First-principles data

Calculations on K2PdBr6 (potassium hexabromopalladate(IV)) (#225) with r²SCAN+rVV10 yield a computed minimum direct band gap of 0.52 eV.
With phonons alone in r²SCAN, at 300 K, we obtain for Zr6OsSb2 (#189) an electron mean free path λ at room temperature (r2SCAN) of 1.4 nm.
With r²SCAN+rVV10, averaged at 300 K, we obtain for KMn2SbSe (#63) an average hole effective mass of 1.35 m_0.
With HSE06, we obtain for alpha-lithium magnesium nitride (#216) a computed minimum direct band gap of 3.65 eV. Experimentally, LiMgN (alloy, Fm-3m) has a band gap of 3.2 eV (photoacoustic spectroscopy).
Calculations on PdAl5 (I4/mcm) with r²SCAN yield an E_f of -0.31 eV atom⁻¹.
With r²SCAN+rVV10, we obtain for Ag2ZrBr6 (#162) a computed minimum direct band gap of 2.21 eV.
Calculations on LuPtZn (#62) with PBEsol yield a computed energy gap of 0.00 eV.
With scattering in proportion to the density of states in r²SCAN with spin-orbit coupling, we obtain for RbAuTe (#51) (temperature: 600, doping: 20) a Seebeck coefficient at 600 K and an electron concentration of 10²⁰ cm⁻³ with a scattering rate proportional to the density of states of -88 uV/K and a Seebeck coefficient at 600 K and a hole concentration of 10²⁰ cm⁻³ (scattering rate proportional to the DOS) of 191 uV/K.